triclinic indium tungsten molybdenum oxide (In$_{17}$WMo$_3$O$_{36}$) (P1), (010) face
functional: DFT (r2SCAN)
γ$_{surf}$: 1.2 J m⁻²

cubic holmium hafnium oxide (Ho$_2$Hf$_2$O$_7$) (Fd$\bar{3}$m)
functional: DFT (r2SCAN)
shear modulus G: 105 GPa
modulus of elasticity in tension: 266 GPa

Cu16Mo7O28(SeO4) (I222)
functional: r2SCANh
volume per atom: 14 Å^3/atom

orthorhombic Cu$_8$GeS$_6$ (Pmn2$_1$)
functional: hybrid DFT (HSE06)
calculated E$_g$ (direct): 1.71 eV
calculated electronic band gap E$_g$ with SOC included: 1.71 eV
D$_{calc}$: 5.28 g/cm^3
ΔE vs. competing phases: 25 meV atom⁻¹
lab value: density = 5.28 g/cm³ (theoretical density from X-ray cell)

Ba2Cd2(PO4)2(SeO3) (P21/c)
functional: DFT (r2SCAN)
D$_{calc}$: 4.85 g/cm^3
ΔE vs. competing phases: 17 meV atom⁻¹
cohesive energy E$_c$: 4.90 eV atom⁻¹

orthorhombic PbBiO$_2$Cl (Cmcm)
functional: r2SCAN+rVV10
D$_{calc}$: 8.34 g/cm^3
ΔE vs. competing phases: -71 meV atom⁻¹
cohesive energy E$_c$: 4.03 eV atom⁻¹
lab value: density = 8.16 g/cm³ (perite)

monoclinic CaYO$_2$(O$_2$) (Cm)
functional: r2SCAN+rVV10
magnetic moment: 0.0 Bohr magnetons per atom

Cu54Au11 (P-6), (10-10) surface
functional: DFT (r2SCAN)
remark: on the Au side of (10−10), next to Cu
E$_a$(H$_2$O* dissociation, r2SCAN): 0.75 eV
r2SCAN E$_{act}$ for surface dissociation of H$_2$O (gas-phase initial state): 0.25 eV
final-state energy for H$_2$O dissociation onto adjacent sites (r2SCAN): -0.78 eV
H$_2$O dissociation TS energy (r2SCAN): 0.249 eV

orthorhombic bismuth indium selenide (BiInSe$_3$) (Pnma)
functional: r2SCAN+rVV10
shear modulus G: 15 GPa
modulus of elasticity in tension: 41 GPa

orthorhombic palladium boride (Pd$_2$B) (Pnnm), (101) face
functional: DFT (PBEsol)
work function φ: 5.2 eV

CaF2 (Fm-3m)
functional: hybrid DFT (HSE06)
volume per atom: 14 Å^3/atom
lab value: volume = 13.59 Å³/atom (298 K, diffraction)

YTaN2 (Pnma), dilute Si solute
functional: DFT (r2SCAN)
solution energy of Si on the N site: 2.60 eV
solution energy of Si on the N site at saturation: 3.49 eV
misfit volume of substitutional silicon on the nitrogen sublattice: 12.9 Å^3

tetragonal zinc gallium aluminum oxide (ZnGaAlO$_4$) (P4$_3$22)
functional: DFT (r2SCAN)
calculated E$_g$ (direct): 4.00 eV

rhombohedral Ca$_2$Mn$_2$Ni$_{15}$ intermetallic (R$\bar{3}$m)
functional: DFT (r2SCAN)
D$_{calc}$: 7.37 g/cm^3
ΔE vs. competing phases: 34 meV atom⁻¹
cohesive energy E$_c$: 4.33 eV atom⁻¹
electronic density of states at the Fermi level N(E$_F$): 0.94 per eV per atom

Bi2MgTiO6 (R3), neutral Bi vacancy, Bi-rich
functional: DFT (r2SCAN)
formation energy: 5.7 eV

orthorhombic Ca$_5$Al$_2$Bi$_6$ intermetallic (Pbam)
functional: r2SCAN+rVV10, with faces that a learned potential relaxed and DFT didn't
E$_{form}$ of a 5 nm particle from MLFF-relaxed slabs not re-relaxed in DFT: -0.609 eV atom⁻¹

CsK2 (P63/mmc), (21-30) surface
functional: r2SCAN+rVV10
γ$_{surf}$: 0.1 J m⁻²

rhombohedral HfZrCN (R3m)
functional: r2SCAN+rVV10
volume per atom: 12 Å^3/atom

schafarzikite-type zinc antimonite
functional: r2SCAN+rVV10
ΔE$_f$: -1.5 eV atom⁻¹

hexagonal scandium manganese antimonide (Sc$_6$MnSb$_2$) (P$\bar{6}$2m)
functional: DFT (r2SCAN)
ΔE$_f$: -0.6 eV atom⁻¹

tetragonal silver zinc indium sulfide (AgZn$_2$InS$_4$) (I$\bar{4}$)
functional: the study of doping limits (r2SCAN, against HSE06's band edges)
p-type dopability limit above the valence band edge: 0.64 eV
CBM energy minus n-type Fermi-level pinning energy: 0.208 eV

brunogeierite (iron(II) orthogermanate), start: HSE06
functional: G0W0@HSE06
bandgap from single-shot GW on top of HSE06: 2.55 eV
smallest direct QP gap between same-spin bands from one-shot GW on HSE06: 2.57 eV
spin splitting of the conduction band edge (HSE06+G0W0): 0.00 eV
valence band edge spin splitting (HSE06+G0W0): 0.00 eV
lab value: optical gap = 2.3 eV (spinel, single crystal, approximate, optical absorption edge)

tetragonal CaB$_2$C$_2$ (I4/mcm)
functional: DFT (r2SCAN)
remark: no self-trapped carrier was found
hole self-trapping energy: 0.00 eV

monoclinic RhSe$_2$Cl$_7$ (P2$_1$/c), Mg incorporated on the Rh sublattice
functional: the study of a defect (r2SCAN+rVV10, against HSE06's band edges)
E$_f$(defect) at E$_F$ = (E$_V$ + E$_C$)/2 for the most favorable chemical potentials: 1.72 eV